Simulation summary

Formula  Space group  Case  Method  Remark  Result  observed
Se4V3  -  2D form  PW91  -  work function φ 4.99 eV  -
B3InN3P  Pmm2  -  SCAN  doubtful  hole eff. mass (directional harmonic avg.) 0.545 m_0  -
Cs2F9Mn3Rb  P6_3/mmc  -  PBE+U  -  atomic volume 17.4 Å^3/atom  -
Dy4Ga12Ni  Im-3m  -  DFT (PBE)  -  heat of formation -0.56 eV per atom  -
alpha-GeTe  R3m  -  rev-vdW-DF2  -  lattice parameter a 4.211 Å; lattice parameter c 10.80 Å; theoretical density 6.013 g/cc; average distance from each atom to its closest neighbor 2.846 Å  a = 4.17, c = 10.71 Å (rhombohedral), density = 6.19 g/cm³ (298 K)
HgMgSe4Zn2  Pmm2  -  DFT (PBE)  -  lattice parameter a 4.181 Å; lattice constant b 8.331 Å; lattice parameter c 5.988 Å; theoretical density 5.346 g/cc; average distance from each atom to its closest neighbor 2.534 Å; minimum distance from Mg to its nearest neighbors 2.586 Å  -
NiAs-type MoN  -  -  MACE-MPA-0 (machine-learned potential)  -  elastic constant C44 47.66 GPa; ν (Hill average) 0.420; polycrystalline P-wave velocity 7.034 km/s; transverse sound velocity v_t of the polycrystalline aggregate 2.605 km/s; Θ_D (elastic) 404.8 K  -
4H-Ag  P6_3/mmc  -  PET-OMAD-S (machine-learned potential)  -  atomic volume 16.6 Å^3/atom  volume = 18.04 Å³/atom (diffraction)
Cl2PRb5  P4/mmm  -  PBE+D3(BJ)  -  theoretical density 2.416 g/cc; average distance from each atom to its closest neighbor 3.228 Å; lattice parameter a 5.935 Å; lattice parameter c 10.33 Å; average distance from the Cl site to its 5 nearest neighbors 3.166 Å  -
LuCuNBr  P3m1  -  DFT (PBEsol)  -  lowest zone-centre optic mode frequency (negative when imaginary) -44.32 1/cm; average ε_∞ 7.107  -
MoS4Ta  -  2D form, -0.8% biaxial strain in its plane  DFT (PBEsol)  -  average distance from each atom to its closest neighbor 2.410 Å; geometric thickness (center to center of the outermost atoms) 3.131 Å; minimum distance from S to its nearest neighbors 2.406 Å; maximum distance from S to its first-shell neighbors 2.444 Å  -
AsGa2P  P3m1  -  DFT-LDA  -  atomic volume 20.8 Å^3/atom  -
cubic InP  F-43m  -1% biaxial strain in the (001) plane  PBE0@PBE  -  calculated direct band gap 2.035 eV  unstrained InP (F-43m): band gap = 1.34 eV (298 K)
Ni3Pd4  R-3m  +3% biaxial strain in the (0001) plane  r²SCAN+rVV10  -  density of states N(E) averaged over approximately E_F ± 0.2 eV 0.893 states/eV per atom; spin polarisation of the electronic states near the Fermi level -68.73 %; maximum site-projected spin moment 1.147 μ_B  -
α-Ge3N4  -  +1.5% biaxial strain in the (0001) plane  DFT-LDA  -  atomic volume 12.6 Å^3/atom  -
CPb3  P-4m2  -  DFT-LDA  doubtful: it includes the strain energy of another functional's geometry  heat of formation 0.92 eV per atom  -
diamond-cubic Ge  Fd-3m  -  DFT (PBEsol)  -  B_0 68 GPa  bulk modulus = 75 GPa (4-coordinated)
Li7Sn2  Cmmm  +1% uniaxial strain along [010]  r2SCAN meta-GGA  -  calculated bandgap 0.00 eV  -
CPbSiSn  R3m  -  DFT (PBE)  doubtful: it includes the strain energy of another functional's geometry  heat of formation 0.21 eV per atom  -
ZrO2  P42/nmc  +2% uniaxial strain along [110], other dimensions held  rigid-ion Morse (force field)  doubtful  strain energy per atom 8.922 meV atom⁻¹; uniaxial tensile stress (negative in compression) 12.78 GPa  -
wurtzite TeZn  P6_3mc  -3% uniaxial strain along [0001], other dimensions held  PET-OMat-S+D3(BJ) (machine-learned potential)  -  lowest zone-centre optic mode frequency (negative when imaginary) 21.51 1/cm  -
wurtzite GaN  -  -  DFT-LDA  without LO-TO splitting  top zone-centre optical mode 698 1/cm  highest zone-centre phonon = 692 cm⁻¹ (300 K, inelastic x-ray scattering)
GaSb  I-4m2  -  DFT (PBEsol)  -  lowest zone-centre optic mode frequency (negative when imaginary) 53.24 1/cm  -
Bi2In2Li3  C2/m  -  r2SCAN meta-GGA  doubtful: it includes the strain energy of another functional's geometry  heat of formation -0.22 eV per atom  -
Cu5Mo2Ti3  P3m1  -  LDA+SOC  -  density of states N(E) averaged over approximately E_F ± 0.2 eV 0.985 states/eV per atom  -
zincblende NNb  -  -  DFT-LDA  -  theoretical density 6.953 g/cc; average distance from each atom to its closest neighbor 2.024 Å; lattice parameter a 4.674 Å; shortest Nb nearest-neighbor distance 2.024 Å  NNb (δ, cubic, B1 (rock-salt), Fm-3m): density = 8.47 g/cm³ (calculated from X-ray lattice constants)
CdI2  -  2D form  PET-OMat-S (machine-learned potential)  without LO-TO splitting  top zone-centre optical mode 137 1/cm  -
CoNiAl2  R3m  -  DFT (PBEsol)  -  density of states N(E) averaged over approximately E_F ± 0.2 eV 1.037 states/eV per atom; average electron speed at the Fermi level 2.323 10⁵ m/s; spin polarisation of the electronic states near the Fermi level -42.96 %; maximum site-projected spin moment 1.048 μ_B; Drude ħω_p (rms average over x, y and z) 4.875 eV; bare in-plane plasma frequency ω_p,ab 4.924 eV  -
AgAu2CoSn4  P2/m  -  DFT (PBEsol)  -  lattice parameter a 5.411 Å; lattice constant b 4.154 Å; lattice parameter c 7.348 Å; theoretical density 10.42 g/cc; average distance from each atom to its closest neighbor 2.651 Å; conventional unit-cell parameter β 91.64 deg  -
Bi2STe2  -  2D form, +2% biaxial strain in its plane  GLLB-SC  -  electron effective mass m* 0.11 m_0  -
Sb2VW  P-3m1  -  DFT (PBE)  -  lattice parameter a 4.276 Å; lattice parameter c 5.399 Å; theoretical density 9.291 g/cc; average distance from each atom to its closest neighbor 2.756 Å  -
AsNb4P3  Cm  +3% biaxial strain in the (001) plane  MACE-MPA-0 (machine-learned potential)  -  atomic volume 16.6 Å^3/atom  -